Simulation summary

## ZnCd2Se2S (space group Cmc2_1, No. 36)
HSE06+D3 results
atomic volume: 24.6 Å3/atom

## kyawthuite (BiSbO4)
r²SCAN+rVV10 results
formation energy: -1.59 eV per atom

## GaCo4Y (space group Cccm, No. 66)
r2SCAN meta-GGA results
formation energy: -0.21 eV per atom

## ScCo2Si (space group Cmcm)
r2SCAN meta-GGA results
shear modulus μ: 86 GPa
modulus of elasticity in tension: 213 GPa

## HfLi2O3 (space group C2/c, No. 15)
HSE06 hybrid DFT results
formation energy: -2.87 eV per atom
experiment: formation enthalpy -3.0644 eV/atom (monoclinic, 298 K)

## SF8 (space group R-3, No. 148)
r²SCAN+rVV10 results
net magnetic moment μ: 0.00 μB per atom

## Ag2CuPt3 (space group P-3m1, No. 164)
r²SCAN+rVV10 results
atomic volume: 15.0 Å3/atom

## LaY7O12 (space group C2/c)
HSE06 hybrid DFT results
formation energy: -3.68 eV per atom

## Ti30WMo6N39 (space group P-31m)
r2SCAN meta-GGA results
atomic volume: 9.7 Å3/atom

## ScAlF6 (space group R-3)
HSE06 hybrid DFT results
computed band gap: 9.41 eV

## GaCuLa4As2F2 (space group P-6m2, No. 187)
r2SCAN meta-GGA results
atomic volume: 23.6 Å3/atom

## AgBa2P (space group Fm-3m, No. 225)
r²SCAN+rVV10 results
formation energy: -0.79 eV per atom

## SnK5O3(010) (space group C2/m, No. 12)
r²SCAN+rVV10 results
E_surf: 0.26 J/m²

## Ni12Sb3As2 (space group P2/m), (10-1) surface
r2SCAN meta-GGA results
remark: on (10−1), with the saddle 0.15 eV below the gas
E_a(H2(g) dissociative adsorption, r2SCAN): 0 eV

## TcTi15Pb8O39N (space group Pm, No. 6)
r²SCANh results
formation energy: -2.71 eV per atom

## Al7BiAg16B8Se32 (space group P-4, No. 81)
HSEsol results
formation energy: -0.41 eV per atom

## ThY2SiON4 (space group I4/mcm, No. 140)
G₀W₀@r²SCAN results
computed smallest vertical QP gap minus fundamental QP gap (G₀W₀ without e–h interaction): 0.00 eV

## Zr4SrN5 (space group R-3m, No. 166)
DFT (PBEsol) results
formation energy: -1.75 eV per atom

## Ti15NiMg16O48 (space group R3, No. 146)
r2SCAN meta-GGA results
shear modulus μ: 92 GPa
modulus of elasticity in tension: 236 GPa

## K2Si4O9 (space group P63/m)
r2SCAN meta-GGA results
atomic volume: 12.0 Å3/atom
experiment: volume 12.00 Å³/atom (diffraction)

## HfZrBeGe3Se (space group P4/nmm)
r²SCAN, for its lowest face results
E_surf: 0.30 J/m²
Φ: 4.79 eV

## La4Zn2TaVO12 (space group P-1)
r²SCAN+U results
shear modulus μ: 61 GPa
modulus of elasticity in tension: 163 GPa

## In14HgGe6S28 (space group P-1, No. 2)
r²SCANh results
atomic volume: 23.1 Å3/atom

## Sn2HfMg2Se8 (space group P2_12_12_1, No. 19)
r²SCAN+rVV10 results
shear modulus μ: 21 GPa
modulus of elasticity in tension: 55 GPa

## Ga2ScAu2AgO6(010) (space group C2/m, No. 12)
r2SCAN meta-GGA results
E_surf: 0.97 J/m²

## Hg2CuY2Na2 (space group I4/mmm, No. 139)
r²SCAN+rVV10 results
net magnetic moment μ: 0.00 μB per atom

## MgRh2Ga (space group Fm-3m)
r2SCAN meta-GGA results
atomic volume: 13.9 Å3/atom

## VCuO3(20-1) (space group C2/m, No. 12)
r2SCAN meta-GGA results
valence band maximum below the vacuum level: 5.55 eV

## Ga2Ir2Ge (space group Pbcn, No. 60), H interstitial (H_i)
r2SCAN meta-GGA results
binding energy E_b of one inserted H atom: -0.75 eV
ΔV on adding one H atom: 3.6 Å^3
change in total magnetization of the cell upon insertion of one H atom: 0.00 Bohr magnetons

## Al5Ir5Ba (space group P4/nmm, No. 129)
r²SCAN+rVV10 results
net magnetic moment μ: 0.00 μB per atom

## In5Te6(10-1) (space group C2/m, No. 12)
r²SCAN+rVV10 results
E_surf: 0.38 J/m²

## TiGe (space group Pnma)
r2SCAN meta-GGA results
atomic volume: 16.0 Å3/atom